First-principles data

tetragonal lutetium disilicide (I4₁/amd, no. 141) was studied in r²SCAN, where its theoretical band gap equals 0.0 eV. monoclinic arsenic dioxide (C2/c, no. 15) was studied in HSE06, where its theoretical band gap equals 3.5 eV. Within PBEsol, scheelite-type calcium molybdenum oxide (I4₁/a, no. 88) is found to have a theoretical band gap of 3.4 eV. As measured, it has a band gap of 3.79 eV (tetragonal scheelite, powder, UV-vis diffuse reflectance). tetragonal RuAu₃Al₄ (P4/mmm, no. 123) (lattice parameters set to RuPt₃Al₄ values) was studied in PBEsol, where its theoretical band gap equals 0.0 eV. Within v2-sregTM, orthorhombic Cd₃HgS₄ (Amm2, no. 38) (-0.75% equibiaxial strain in (010)) is found to have a theoretical band gap of 0.9 eV. tetragonal Nb₈Re (I4/mmm, no. 139) (at a pressure of 8 GPa) was studied in optB88-vdW, where its theoretical band gap equals 0.0 eV. Within evGW0@r2SCAN, tetragonal calcium titanium oxide ([110] axis strained uniaxially by +0.75%) is found to have a theoretical band gap of 4.4 eV. In experiments on unstrained CaTiO3 (Pnma), the band gap is 3.4 eV (ceramic, approximate). rhombohedral InGa₄PAs₄ (R3m, no. 160) was studied in PBE0, where its theoretical band gap equals 1.5 eV. tetragonal CdSn₃O₄ (P4mm, no. 99) (lattice parameters set to MgSn₃O₄ values) was studied in r2SCAN+rVV10, where its theoretical band gap equals 0.0 eV. monoclinic W₂N₃I₃ (Pm, no. 6) (lattice parameters set to U₂N₃I₃ values) was studied in rVV10 (remark: doubtful: the gap is so narrow that the bands may be crossed or inverted), where its theoretical band gap equals 0.1 eV. Within GW (G0W0 from r2SCAN), CaGeBr6 (Fm-3m) (on the lattice of SrGeBr6) is found to have a theoretical band gap of 2.0 eV. Within PBEsol, tetragonal NaLiBeGeSe₄ (I4̄, no. 82) is found to have a theoretical band gap of 2.0 eV. cubic PbZrS₃ (Pm3̄m, no. 221) was studied in r2SCANh+SOC, where its theoretical band gap equals 1.1 eV. tetragonal ZnGaAlS₄ (I4̄, no. 82) (+1.2% equibiaxial strain in (001)) was studied in r²SCAN, where its theoretical band gap equals 3.4 eV. Within r2SCAN+rVV10, rhombohedral HfSTe (R3̄m, no. 166) (at a pressure of 8 GPa) is found to have a theoretical band gap of 0.0 eV. Within HSE06, orthorhombic Pd₅Ag₂Cu₂Sn₃ (Imm2, no. 44) is found to have a theoretical band gap of 0.0 eV.